Calculations on La₂YO₃ (space group P3̄m1, No. 164) (+2.4% biaxial strain in the (0001) plane, other dimensions held) with MACE-MPA-0 (machine-learned potential) yield a minimum optical phonon frequency ω_min at the Γ point (imaginary modes negative) of 86.23 cm-1.
Calculations on W₃MoN₄ (space group Pm, No. 6) with DFT (PBEsol) (remark: without LO-TO splitting) yield a top zone-centre optical mode of 737 cm-1.
Calculations on GaAl₂Bi₃ (space group Imm2, No. 44) with AM05 (remark: doubtful: it includes the strain energy of another functional's geometry) yield a formation energy from the elements of 0.1 eV per atom.
With DFT-LDA, we obtain for NaBiSn₂O₆ (space group Imm2, No. 44) a computed smallest valence-to-conduction band gap at the same k-point of 2.762 eV.
With HSE06 hybrid DFT, we obtain for Au₃Ag₂ (space group C2/m, No. 12) (at 4 GPa) a N(E) within ~0.2 eV of E_F of 0.212 states/eV per atom.
With r2SCAN meta-GGA, we obtain for Ir5Pt3 (space group P4/mmm) (at 5 GPa) a N(E) within ~0.2 eV of E_F of 1.190 states/eV per atom.
With HSE06 hybrid DFT, we obtain for Lu₃ScS₃O₄ (space group Amm2, No. 38) a density of 7.098 g/cc, an average nearest-neighbor distance of 2.194 Å, a length of lattice vector a of 8.023 Å, a lattice constant b of 3.644 Å, a unit cell dimension c of 11.69 Å and an average bond length from Lu to its 4 closest atoms of 2.213 Å.
With HSE06 hybrid DFT, we obtain for K2YInO4 (space group P2/m) a computed smallest valence-to-conduction band gap at the same k-point of 4.287 eV.
With r2SCAN-L, we obtain for LiYCu₄ (space group F4̄3m, No. 216) a volume of 15 Å^3/atom.
With HSE06 hybrid DFT, we obtain for Ba₂CrSbO₆ (space group Fm3̄m, No. 225) (+1.5% biaxial strain in the (111) plane) a largest on-site spin moment of 2.642 μ_B, a strain energy per atom of 6.393 meV/atom and an average in-plane stress (tensile positive) of 5.133 GPa.
With DFT (PBEsol), we obtain for Mg₃Cu₃S₄Te₂ (space group P3m1, No. 156) a formation energy from the elements of -0.5 eV per atom.
Calculations on CaIn₃Pd₄ (space group Im3̄m, No. 229) with r2SCAN meta-GGA yield a volume of 18 Å^3/atom.
With OFR2, we obtain for SnSi₄C (space group Imm2, No. 44) (at 4 GPa) a volume of 18 Å^3/atom.
With AM05, we obtain for PtB (space group I4/mmm) a computed energy gap of 0.0 eV.
With HSE06+D3(BJ), we obtain for 2H-tin disulfide (space group P3̄m1, No. 164) a computed energy gap of 2.3 eV. In the lab, it shows a band gap of 2.28 eV (single crystal, p-type, halogen-free vapor transport, 5% excess sulfur).
With DFT-LDA, we obtain for CuAu-ordered copper indium sulfide (space group P4̄m2, No. 115) (+3% biaxial strain in the (110) plane) (remark: without LO-TO splitting) a top zone-centre optical mode of 309 cm-1. Measurements on unstrained CuInS2 (I-42d) find a highest zone-centre phonon of 328 cm⁻¹ (infrared spectroscopy).